Simulation summary

- SnGeSi (Pmm2): DFT (PBEsol) N(E) within ~0.4 eV of E_F 0.109 states/eV per atom
- rocksalt GaN (Fm-3m, no. 225), uniaxial [111] strain of -0.8%: DFT (LDA) strain energy per atom 0.963 meV per atom, stress along the uniaxial loading direction (positive for tension) -4.228 GPa
- RuCo2Si6 (P-3m1): DFT (PBE) mean atomic volume 14 A^3/atom
- ordered Hf0.5Zr0.5O2 (C2/m, no. 12): DFT (PBE) average Zr-site bond length (6 nearest neighbors) 2.111 Å
- In2VPO8 (Amm2, no. 38), under biaxial strain of +3.6% in the (001) plane, other dimensions fixed: DFT (PBEsol) m_e* 0.55 mₑ
- indium gallium phosphide (In2GaP3) (Imm2, no. 44): DFT (LDA) mean atomic volume 23 A^3/atom
- lithium indium chloride (LiInCl4) (R-3m, no. 166), at 6 GPa: DFT (PBE) (remark: without LO-TO splitting) highest optical phonon frequency at Γ 428 1/cm
- Mg2HfGeO6 (R3): DFT (PBEsol) (remark: doubtful) hole eff. mass (directional harmonic avg.) 1.662 mₑ
- LiPSe2 (C2/m, no. 12): DFT (PBE) shortest Li–X distance (X any atom) 2.763 Å
- NbTaO4 (Pmn21): PET-MAD-S 1.6 (machine-learned potential) K_0 224 GPa
- Sr2ZrTiO6 (I4/m), +1% uniaxial strain along [001]: DFT (r2SCAN) static dielectric constant ε_0 77
- Pt5AgCu3Al3 intermetallic (P2/m, no. 10): EAM (force field) (remark: doubtful: it relaxed to a cell whose proportions differ from the given one's by over 8%) lowest zone-centre optic mode frequency (negative when imaginary) 58.25 1/cm
- Zn3S2Te (I-4m2): PET-OMAD-S (machine-learned potential) (remark: without LO-TO splitting) highest optical phonon frequency at Γ 300 1/cm
- scandium indium gallium oxide (ScInGa2O6) (R3, no. 146), under biaxial strain of +1.5% in the (0001) plane, other dimensions fixed: DFT (r2SCAN) (remark: doubtful) hole eff. mass (directional harmonic avg.) 2.744 mₑ
- Zr3Mo3CN5 (P3m1, no. 156): MACE-MPA-0 (machine-learned potential) mean atomic volume 11 A^3/atom
- hafnium titanium nitride (HfTi2N3) (P-3m1, no. 164): SCAN formation energy per atom -2.0 eV/atom
- ordered CuS0.5Se0.5 (P-6m2, no. 187): DFT (r2SCAN) (remark: doubtful: it includes the strain energy of another functional's geometry) formation energy per atom -0.1 eV/atom
- MgGeO3 ilmenite: DFT (PBEsol) K_0 176 GPa; vs experimental value: bulk modulus 195 GPa (ilmenite, diamond-anvil powder XRD)
- ordered Cd0.25Hg0.25Zn0.5S (P3m1, no. 156), under biaxial strain of +3% in the (0001) plane, other dimensions fixed: DFT (PBEsol) m_e* 0.09 mₑ
- SbVC2, sheet: HSEsol calculated electronic band gap 0.9 eV
- MnGeO3 (R3c, no. 161): rigid-ion Morse (force field) (remark: not the ground state; doubtful) shear modulus (VRH average) 114.8 GPa, E_Hill 291.5 GPa, elastic stiffness coefficient c11 384.1 GPa, elastic stiffness coefficient c12 162.1 GPa, elastic stiffness coefficient c13 109.4 GPa, elastic stiffness coefficient c33 374.4 GPa
- PbGeSi2O8 (P3, no. 143): HSE06@PBE calculated minimum direct band gap 3.776 eV
- Zn3SSe2 (I-4m2, no. 119), uniaxial [001] strain of -2%: MACE-MPA-0 (machine-learned potential) lowest zone-centre optic mode frequency (negative when imaginary) 65.31 1/cm
- CdGeO2Br2 (Pmm2), at 6 GPa: DFT (LDA) (remark: doubtful: the gap is so narrow that the bands may be crossed or inverted) calculated minimum direct band gap 0.242 eV
- zincblende CdTe (F-43m, no. 216): DFT (PBEsol) volumetric mass density 5.822 g cm⁻³, mean nearest-neighbour distance 2.812 Å, cell length a 6.494 Å, average Te-site bond length (4 nearest neighbors) 2.812 Å; vs experimental value: density 5.854 g/cm³ (single crystal, 293 K), a = 6.48 Å (β, cubic)
- rocksalt YS (Fm-3m, no. 225): PET-OMAD-S (machine-learned potential) K_0 96 GPa; vs experimental value: bulk modulus 96.95 GPa
- Ta3WMo2 intermetallic (Amm2, no. 38), uniaxial [010] strain of -0.75%: DFT (r2SCAN) mean atomic volume 17 A^3/atom
- KH3F4 (R-3c, no. 167), uniaxial [1-100] strain of +3%: DFT (LDA) (remark: doubtful: it relaxed to a cell whose proportions differ from the given one's by over 8%) mean atomic volume 10 A^3/atom; vs experimental value: unstrained KH3F4 (R-3c): volume 11.86 Å³/atom (diffraction)
- Ge2ZrHfO6 (Pmm2): DFT (LDA) calculated electronic band gap 1.4 eV
- copper manganese oxide (CuMnO2) (C2/m, no. 12), +1.5% uniaxial deformation along [010], cell otherwise fixed: DFT (PBEsol) mean nearest-neighbour distance 1.853 Å, minimum first-shell distance around O 1.824 Å, maximum first-shell O–neighbour separation r_max 1.941 Å
- GeBiSbTe4 (R3m, no. 160): rVV10 formation energy per atom 0.0 eV/atom
- HfVGeO6 (P3m1, no. 156), at 10 GPa: hybrid DFT (HSE06) magnetic moment 0.1 Bohr magnetons per atom